First-principles data

HSE06 gives Mg₇Ni₄V₃O₁₆ (space group #10) a calculated smallest valence-to-conduction band separation at the same k-point of 2.56 eV, a density of 4.61 g/cm³ and an energy above the convex hull of competing phases of 52 meV per atom. r²SCAN gives the (130) surface of SrCuScS3 (space group Cmcm) a γ_surf of 0.5 J m⁻². RPBE gives a (010)-oriented Mg₂In₁₂Sn₁₀PTe₂₃ surface (space group #44) (remark: relaxed again to a volume 8% larger than its try's) an energy of hydrogen adsorption with the revised Perdew–Burke–Ernzerhof (RPBE) functional of -0.24 eV, a RPBE adsorption energy of OH of 0.10 eV and a H adsorption energy minus OH adsorption energy (RPBE) of -0.35 eV. r²SCAN gives Y₃ZnPO₃F₂ (space group #166) a density of 5.17 g/cm³, an energy above the convex hull of competing phases of 2 meV per atom and a cohesive energy (E_coh) of 6.11 eV per atom. HSE06 gives Sr₄CuTa₃O₁₂ (space group #14) a calculated VBM–CBM gap of 1.4 eV. HSE06 gives h-boron nitride (space group #194) a calculated smallest valence-to-conduction band separation at the same k-point of 6.06 eV. Experimentally, BN (hexagonal layered, P63/mmc) has a smallest direct gap of 6.36 eV (film, 300 K, photocurrent excitation spectroscopy). r²SCAN gives hafnium diarsenide (HfAs₂) (space group #58) a mean atomic volume of 19 Å³ per atom. r²SCAN gives a (101)-oriented B₆AsP₅ surface (space group #21) a γ_surf of 2.0 J m⁻².